compound, space group, system, theory, remark, result, measured
Pd₄Ti, I4/m, -, hybrid DFT (HSE06), -, N(E) within ~0.2 eV of EF 0.727 states/eV per atom, -
L12 SnPt₃, Pm3̄m, "+1% biaxial strain in the (111) plane, other dimensions held", DFT (r2SCAN), -, N(E) within ~0.2 eV of EF 0.297 states/eV per atom; average Fermi velocity 3.117 10⁵ m/s; strain-induced change in total energy 4.868 meV atom⁻¹; average of the two in-plane principal stresses (tension taken as positive) 4.612 GPa, -
Ta₃Zr₃SiAs₂, P6̄2m, -, DFT (PBEsol), -, N(E) within ~0.2 eV of EF 1.081 states/eV per atom, -
OsY, P6₃/mmc, -, hybrid DFT (HSE06), -, N(E) within ~0.2 eV of EF 0.359 states/eV per atom; average Fermi velocity 7.738 10⁵ m/s, -
LaCaBa₂Sb₂, P4̄m2, on the lattice of Ba2CaScSb2, r2SCAN+SOC, "doubtful: the average over energy may be far from the value at the Fermi level itself, and can even change the other way", N(E) within ~0.2 eV of EF 1.349 states/eV per atom, -
AlCo₂Si, Fm3̄m, +0.8% biaxial strain in the (110) plane, DFT (PBEsol), -, N(E) within ~0.2 eV of EF 0.368 states/eV per atom; average Fermi velocity 4.858 10⁵ m/s; spin polarization near the Fermi level 36.43 %; largest atomic spin magnetic moment 0.600 Bohr magnetons; strain-induced change in total energy 1.717 meV atom⁻¹; average of the two in-plane principal stresses (tension taken as positive) 3.193 GPa, -
Zn₃PdRh₂, P4/mmm, -, HSE12s, -, N(E) within ~0.2 eV of EF 0.291 states/eV per atom, -
In₄Cu₂Ni, R3̄m, on the lattice of NiAu2In4, optB86b-vdW, -, N(E) within ~0.2 eV of EF 0.469 states/eV per atom, -
AuTa, P2₁/m, on the lattice of VAu, optB88-vdW, doubtful, N(E) within ~0.2 eV of EF 0.720 states/eV per atom, -
NbN, Pm3̄m, -, optB88-vdW, -, N(E) within ~0.2 eV of EF 0.849 states/eV per atom, -
delafossite CoPdO₂, R3̄m, +1.6% biaxial strain in the (10-10) plane, DFT (LDA), -, N(E) within ~0.2 eV of EF 0.237 states/eV per atom; average Fermi velocity 3.821 10⁵ m/s, -
Ag₂MgSbS₄, I4̄2m, -, vdW-DF3-opt1, -, N(E) within ~0.2 eV of EF 0.382 states/eV per atom, -
MgCrH6, R-3, -, DFT (PBEsol), -, N(E) within ~0.2 eV of EF 0.117 states/eV per atom; spin polarization near the Fermi level -14.05 %, -
Pt₂TiSe₆, P3̄m1, at 6 GPa, r2SCAN+D3(BJ), -, N(E) within ~0.2 eV of EF 0.240 states/eV per atom, -
Ti₂N, Pnnm, on the lattice of Hf2N, OFR2, -, N(E) within ~0.2 eV of EF 0.603 states/eV per atom, -
ZrHf₃CN₃, Pm3̄m, +0.8% biaxial strain in the (110) plane, DFT (PBEsol), -, N(E) within ~0.2 eV of EF 0.278 states/eV per atom; strain-induced change in total energy 2.626 meV atom⁻¹; average of the two in-plane principal stresses (tension taken as positive) 4.419 GPa, -
L21 InAu₂Zr, -, -, vdW-DF2, -, N(E) within ~0.2 eV of EF 0.473 states/eV per atom, -
Sn₃Si₂C₃, Fmm2, -, DFT (PBEsol), -, N(E) within ~0.2 eV of EF 0.559 states/eV per atom, -
MnGe, P6/mmm, -, optB88-vdW+SOC, -, N(E) within ~0.2 eV of EF 0.633 states/eV per atom; largest atomic spin magnetic moment 2.042 Bohr magnetons; magnitude of the largest atomic orbital magnetic moment 0.027 Bohr magnetons, "MnGe (B20 cubic, P213): ordered moment 1.83 μB (for Mn, 10 K, neutron powder diffraction)"
Al₂Pt₂LaMg, P3̄m1, -, rev-vdW-DF2, -, N(E) within ~0.2 eV of EF 0.592 states/eV per atom, -
CuGePS, R3m, -, DFT (PBEsol), -, N(E) within ~0.2 eV of EF 0.084 states/eV per atom, -
Ge₃Si₃C₂, Pmm2, -, DFT (PBEsol), -, N(E) within ~0.2 eV of EF 0.071 states/eV per atom, -
SnCuRh₂, Fm3̄m, on the lattice of Rh2CuGe, DFT (LDA), -, N(E) within ~0.2 eV of EF 0.343 states/eV per atom; average Fermi velocity 5.688 10⁵ m/s, -
Sc₂AsTe, P6₃/mmc, "-3% biaxial strain in the (0001) plane, other dimensions held", TM, -, N(E) within ~0.2 eV of EF 0.478 states/eV per atom; strain-induced change in total energy 25.75 meV atom⁻¹; average of the two in-plane principal stresses (tension taken as positive) -6.252 GPa, -